Calculated properties

At the PBE0 level, high-temperature clinoenstatite (MgSiO3) (C2/c) (-1.5% biaxial strain in the (001) plane) shows a theoretical smallest direct gap of 7.545 eV. In the lab, unstrained MgSiO3 (enstatite, Pbca) shows a band gap of 8.8 eV (300 K, normal-incidence specular reflectance).

According to SevenNet-0 (machine-learned potential), Bi2FeScO6 (P4/mmm, tetragonal) has a lowest optical phonon at the zone centre (negative if imaginary) of -203.1 cm⁻¹.

At the DFT (PBEsol) level, NaMnH3 (Pm-3m, cubic) (remark: not the ground state) shows an energy of formation of 0.05 eV per atom.

According to WC, cubic Laves phase LaNi2 has a density of states within about 0.2 eV of the Fermi level of 0.574 states/eV per atom.

At the DFT (PBEsol) level, K2NiF4-type Ba2ZrS4 ((001) in-plane biaxial strain of -0.5%) shows a strain normal to the (001) plane of 0.272 %.

According to DFT (PBE), Zn3O2S (Imm2, orthorhombic) (pressure: 6 GPa) has a theoretical band gap of 0.60 eV.

At the MACE-MPA-0 (machine-learned potential) level, AlSb (P4/mmm, tetragonal) shows a volume of 22.3 Å³ per atom. When AlSb (F-43m) is measured, the volume is 28.86 Å³/atom (diffraction).

According to DFT (PBEsol), MnN (P63mc, hexagonal) has a lattice constant a of 2.911 Å, a lattice constant c of 5.175 Å, a density of 6.031 g/cm³, a mean distance to the nearest neighbour of 1.832 Å and a shortest distance from Mn to another atom of 1.832 Å.

According to DFT-LDA, GaNO4 (P3121) has an energy of formation of -0.97 eV per atom.

At the r2SCAN meta-GGA level, NaCdSb (Pnma, orthorhombic) shows a lowest optical phonon at the zone centre (negative if imaginary) of 40.26 cm⁻¹.

According to r2SCAN meta-GGA, B2 TiOs (Pm-3m) has a volume of 14.7 Å³ per atom. In experiments on TiOs (Pm-3m), the volume is 14.61 Å³/atom (diffraction).

At the DFT (PBE) level, Al2NP (P3m1, trigonal) ((11-20) in-plane biaxial strain of -2%) shows a strain normal to the (11-20) plane of 1.494 %.

According to DFT (PBE), TaWCN (R3m, rhombohedral) (remark: doubtful: it includes the strain energy of another functional's geometry) has an energy of formation of -0.32 eV per atom.

According to DFT (PBEsol), Sc2GaAl3N6 (Cm, monoclinic) has a mean electron mass of 0.36 electron masses.

According to DFT (PBEsol), ScInGa2O6 (P3m1) (+1% biaxial strain in the (0001) plane) (remark: doubtful) has a hole mass (harmonic mean over directions) of 0.653 m_e.

According to MACE-MPA-0 (machine-learned potential), Zn2Cd2O3S (P4/mmm, tetragonal) has a volume of 13.9 Å³ per atom.

At the r2SCAN+rVV10 level, W3AlC2 (P63/mmc) shows a density of states within about 0.4 eV of the Fermi level of 0.623 states/eV per atom.

At the DFT (PBE) level, SiGe (Pmm2) (+3% biaxial strain in the (001) plane, other dimensions held) (remark: doubtful: the gap is so narrow that the bands may be inverted) shows a mean electron mass of 0.10 electron masses.

At the PET-OMat-S (machine-learned potential) level, HfSi5N8 (I-4, tetragonal) (remark: doubtful: the cell is unstable against strain in DFT) shows a bulk modulus of 220 GPa.

According to GW (G₀W₀@PBE), t-HfO2 has a theoretical smallest direct gap of 6.368 eV. In experiments on HfO2 (phase not stated), the smallest direct gap is 5.9 eV.

At the DFT (PBE) level, C15 CaAl2 (pressure: 1 GPa) shows a density of states within about 0.2 eV of the Fermi level of 0.448 states/eV per atom.

According to PBEsol0, Cd2HgS3 (P3m1, trigonal) has a theoretical band gap of 1.88 eV.

According to DFT (PBE), SnGeO4 (Cmmm, orthorhombic) (remark: without LO-TO splitting) has a top optical phonon of 744 cm⁻¹.

According to HSE06 hybrid DFT, 4H-Si (P63/mmc) has a theoretical band gap of 1.27 eV. When Si (adamantine, Fd-3m) is measured, the band gap is 1.12 eV (300 K).